{"compound": "Hf2ZrSnSe2S6", "space_group": "Cm", "method": "SOGGA", "remark": "doubtful: it includes the strain energy of another functional's geometry", "heat of formation [eV/atom]": -1.18}
{"compound": "Zn2SnSiN4", "space_group": "I-4", "method": "DFT-LDA", "average volume per atom [A^3/atom]": 11.4}
{"compound": "KLaSe2", "space_group": "P-3m1", "method": "LMBJ", "harmonic average of the effective mass of holes over crystal directions [m_e]": 0.965}
{"compound": "In2AlN2Sb", "space_group": "P3m1", "method": "DFT (PBEsol)", "remark": "doubtful", "density of states N(E) averaged over approximately EF ± 0.4 eV [states/eV per atom]": 0.203}
{"compound": "InAl3P3As", "space_group": "Pm", "method": "DFT-LDA", "average volume per atom [A^3/atom]": 21.7}
{"compound": "Mg2Y2LuIn", "space_group": "P-3m1", "system": "+1.5% biaxial strain in the (0001) plane", "method": "BLYP", "density of states N(E) averaged over approximately EF ± 0.2 eV [states/eV per atom]": 0.871, "strain energy per atom [meV per atom]": 4.178, "average in-plane stress (σxx + σyy)/2 (tensile > 0) [GPa]": 1.619}
{"compound": "CaMgRh2N2", "space_group": "P4/mmm", "method": "DFT-LDA", "density of states N(E) averaged over approximately EF ± 0.4 eV [states/eV per atom]": 0.501, "ω_max(Γ) of the simulation cell [cm^-1]": 856.4}
{"compound": "orthorhombic InVO4", "system": "+1.6% uniaxial strain along [100]", "method": "WC", "calculated bandgap [eV]": 3.08}
{"compound": "In2Al2N3Sb", "space_group": "Cm", "method": "DFT (PBEsol)", "density of states N(E) averaged over approximately EF ± 0.2 eV [states/eV per atom]": 0.185}
{"compound": "SrCu2", "space_group": "P6/mmm", "method": "DFT (PBEsol)", "ρ × λ (directional average) [10⁻¹⁶ Ω m²]": 14.45, "basal-plane ρλ [10⁻¹⁶ Ω m²]": 12.63, "ρ × λ parallel to the c axis [10⁻¹⁶ Ω m²]": 20.29, "Poisson's ratio from the Hill-averaged bulk and shear moduli": 0.299, "longitudinal wave velocity of the polycrystalline aggregate [km s⁻¹]": 3.914, "S-wave velocity of the polycrystalline material [km s⁻¹]": 2.098}
{"compound": "SnO2", "space_group": "Ibam", "observed": "SnO2 (P42/mnm): volume 11.92 Å³/atom (diffraction)", "method": "rigid-ion Morse (force field)", "average volume per atom [A^3/atom]": 17.4}
{"compound": "BiMoN3", "space_group": "Cmcm", "system": "-3% biaxial strain in the (001) plane", "method": "WC", "lowest q = 0 optical phonon frequency ν_opt (minus sign if imaginary) [cm^-1]": 67.90}
{"compound": "CoGe2", "space_group": "Cmce", "system": "+3% biaxial strain in the (100) plane, other dimensions held", "method": "DFT (PBEsol)", "remark": "without LO-TO splitting", "highest phonon wavenumber at q = 0 (without LO–TO splitting) [cm^-1]": 267}
{"compound": "Ti2Ru3Sb2", "space_group": "R3m", "method": "mTASK", "harmonic average of the effective mass of holes over crystal directions [m_e]": 0.512}
{"compound": "Cd2Zn3Al", "space_group": "R-3m", "method": "r2SCAN meta-GGA", "average volume per atom [A^3/atom]": 17.6}
{"compound": "Li2LaBiTe4", "space_group": "P2/m", "method": "DFT (PBEsol)", "remark": "without LO-TO splitting", "highest phonon wavenumber at q = 0 (without LO–TO splitting) [cm^-1]": 222}
{"compound": "B2 CoGa", "space_group": "Pm-3m", "system": "+2.25% shear strain between [001] and [110]", "method": "MS2", "density of states N(E) averaged over approximately EF ± 0.2 eV [states/eV per atom]": 0.570, "Fermi velocity averaged over the Fermi surface [10⁵ m/s]": 2.372, "strain energy per atom [meV per atom]": 2.670, "shear stress σs [GPa]": 3.177}
{"compound": "MoPd5", "space_group": "P-62m", "method": "DFT (PBEsol)", "remark": "without LO-TO splitting", "highest phonon wavenumber at q = 0 (without LO–TO splitting) [cm^-1]": 234}
{"compound": "Zr2CO", "space_group": "R3m", "method": "HSE06 hybrid DFT", "calculated bandgap [eV]": 0.00}
{"compound": "YAlO3", "space_group": "R-3c", "system": "on the lattice of PrAlO3", "method": "HSE06 hybrid DFT", "calculated lowest direct bandgap [eV]": 6.803}
{"compound": "La4NAsSb2", "space_group": "P2/m", "method": "DFT (PBEsol)", "bulk modulus K [GPa]": 72}
{"compound": "In5P2AsSb2", "space_group": "R3m", "method": "DFT (PBEsol)", "remark": "without LO-TO splitting", "highest phonon wavenumber at q = 0 (without LO–TO splitting) [cm^-1]": 305}
{"compound": "HfPt5Al", "space_group": "P4/mmm", "method": "M11-L", "density of states N(E) averaged over approximately EF ± 0.2 eV [states/eV per atom]": 0.220}
{"compound": "V2Pd", "space_group": "P4/nmm", "method": "DFT (PBEsol)", "elastic stiffness coefficient c33 [GPa]": 254.7, "elastic stiffness coefficient c44 [GPa]": 51.14, "isotropically averaged Drude plasma energy [eV]": 4.582, "ab-plane unscreened plasma frequency [eV]": 5.191, "intraband plasma frequency ωp (E ∥ c) [eV]": 3.017, "ρ × λ (directional average) [10⁻¹⁶ Ω m²]": 9.063}
{"compound": "SOBr2", "space_group": "P21/m", "method": "SevenNet-l3i5+D3(BJ) (machine-learned potential)", "heat of formation [eV/atom]": -0.64}
{"compound": "TaAs", "space_group": "I41md", "system": "at 12 GPa", "method": "DFT (PBEsol)", "average volume per atom [A^3/atom]": 16.1}
{"compound": "Sc8Zr2ZnHg", "space_group": "I4/mmm", "method": "HSEsol", "density of states N(E) averaged over approximately EF ± 0.4 eV [states/eV per atom]": 0.941}
{"compound": "Cu4SnSiS6", "space_group": "Cm", "observed": "Cu2Sn0.5Si0.5S3 (alloy, Cc): band gap 1.4 eV", "method": "evGW0@r2SCAN", "calculated bandgap [eV]": 0.90}
{"compound": "PbO", "space_group": "Pnma", "system": "at 2 GPa", "observed": "PbO (P4/nmm) at ambient pressure: volume 19.65 Å³/atom (30 K, diffraction)", "method": "DFT-LDA", "average volume per atom [A^3/atom]": 16.8}
{"compound": "LiZn2GaO4", "space_group": "I-42m", "method": "SevenNet-l3i5 (machine-learned potential)", "bulk modulus K [GPa]": 107}
{"compound": "Nb2GaC MAX phase", "system": "-1.5% biaxial strain in the (0001) plane", "method": "HISS", "average volume per atom [A^3/atom]": 13.9}
{"compound": "ZrSiGe2O8", "space_group": "Immm", "system": "at 5 GPa", "method": "r2SCAN meta-GGA", "lattice constant a [Å]": 5.867, "b-axis length [Å]": 6.162, "c-axis length [Å]": 6.420, "density ρ [g/cc]": 5.618, "⟨dNN⟩ [Å]": 1.839, "mean distance between the silicon site and the 6 closest atoms [Å]": 1.824}